First-principles data

Formula & Space group & Case & experiment & Theory & Remark & Result \\
\hline
C3Sb5As & R-3m & - & - & r2SCAN+rVV10 & - & net moment 0.00 μB/atom \\
ScGaTe2Se & Cmc21 & - & - & r2SCAN+rVV10 & - & energy of formation -1.05 eV/atom \\
Bi2Ge2O7 & Ima2 & NSP calculation & - & DFT-r2SCAN & - & volume 12.2 Å³/atom \\
CsEu2F7 & C2/m & - & - & r2SCAN+rVV10 & - & volume 18.3 Å³/atom \\
FeVO4 & I41md & - & - & DFT-HSE06 & - & mean altermagnetic splitting in HSE06 0.120 eV \\
CoSbPO6 & P312 & - & - & r2SCAN+U+rVV10 & - & density 5.64 g/cm³; energy above competing phases 198 meV/atom \\
Ti2Si2O7 & C2/m & - & - & r2SCAN+U & - & calculated least direct gap 2.08 eV \\
ScVO4 & P2/c & - & ScVO4 (I41/amd): density 3600 kg/m³ & DFT-r2SCAN & - & density 4.34 g/cm³; cohesive energy 6.43 eV/atom \\
Ca3ZrO5 & P3 & - & - & DFT-r2SCAN & - & energy of formation -3.34 eV/atom \\
BiCuO3 & Fd-3m & - & - & r2SCAN+U & - & energy of formation -0.62 eV/atom \\
SrY2NiO5 & Immm & - & - & r2SCAN+U & - & energy of formation -3.11 eV/atom \\
CaAgSe2 & P1 & - & - & DFT-r2SCAN & - & density 5.19 g/cm³; energy above competing phases 40 meV/atom; cohesive energy 3.68 eV/atom; states at Fermi level 0.03 per eV per atom \\
Ga2TaO3 & P-1 & - & - & DFT-r2SCAN & - & volume 14.6 Å³/atom \\
Fe3Pt & Fm-3m & double counting: fixed, bands: r2scan, kelvin: 600 & - & r2SCAN+DMFT at 600 K with a fixed double counting & - & magnetic ions' share of the states at the poorer edge of the gap by DMFT, taken as 0 if there is no gap or a wide band sets it 0.00 %; mean lasting moment of the Fe atoms by DMFT 2.34 μB \\
Zr2S5 & P21/m & - & - & r2SCAN+rVV10 & - & calculated least direct gap 1.50 eV \\
CrMo4O15 & P1 & - & - & r2SCAN+rVV10 & - & bulk modulus 43 GPa \\
SmCo4B & P6/mmm & - & - & DFT-r2SCAN & 4f levels left out & calculated band gap 0.00 eV \\
CaCdO2(110) & P4/mmm & - & - & DFT-r2SCAN & - & surface energy 0.76 J/m2 \\
CuVO2 & R-3m & - & - & DFT-r2SCAN & the magnetic order is undecided & largest atomic moment 1.44 μB; magnetisation 0.00 T \\
CaRuSiSe5 & Pc & - & - & DFT-r2SCAN & - & volume 24.6 Å³/atom \\
Fe3Sn & Pm-3m & - & Fe3Sn (P63/mmc): net moment 1.7 μB/atom (at 2 K, by SQUID magnetometry, on a single crystal) & DFT-r2SCAN & - & net moment 1.98 μB/atom \\
Cu2Mg2ZnO5 & C2/m & - & - & DFT-r2SCAN & - & largest atomic moment 0.64 μB; magnetisation 0.00 T; lead of parallel spins over the best other order -7 meV per magnetic atom \\
Zr2CuSi & P21/m & - & - & DFT-r2SCAN & - & energy of formation -0.61 eV/atom \\
Hg6SiPo4S4 & F-43m & - & - & r2SCAN+rVV10 & - & bulk modulus 25 GPa \\
HgSc8Cr8F48 & F-43m & - & - & r2SCAN+U & the magnetic order is undecided & largest atomic moment 2.40 μB; magnetisation 0.00 T; lead of parallel spins over the best other order -1 meV per magnetic atom \\
MgIBr & P3m1 & - & - & r2SCAN+rVV10 & - & net moment 0.00 μB/atom \\
Al2(P2O6)(O2) & P-1 & - & Al2(P2O6)(O2) (trigonal, P3121): density 2.56 g/cm³ (single crystal, 298 K) & DFT-r2SCAN & - & density 2.38 g/cm³; energy above competing phases 486 meV/atom; cohesive energy 5.43 eV/atom \\
CdHf2O5 & Cc & - & - & DFT-r2SCAN & - & net moment 0.00 μB/atom \\
LiGe2P3(111) & Cmc21 & - & - & DFT-r2SCAN & - & surface energy 0.67 J/m2 \\
V2Fe2C3(10-2) & C2/m & - & - & DFT-r2SCAN & - & surface energy 1.63 J/m2 \\
CuRuO3 & R-3m & - & - & r2SCAN+U & - & density 5.82 g/cm³; energy above competing phases 328 meV/atom; states at Fermi level 0.11 per eV per atom \\
Fe2GeO4 & Fd-3m & - & ordered moment 3 μB (for Fe, give or take 0.1, in a non-coplanar order with six propagation vectors, by neutron diffraction, on a single crystal) & r2SCAN+U & - & largest atomic moment 3.48 μB; magnetisation 0.00 T; lead of parallel spins over the best other order -3 meV per magnetic atom \\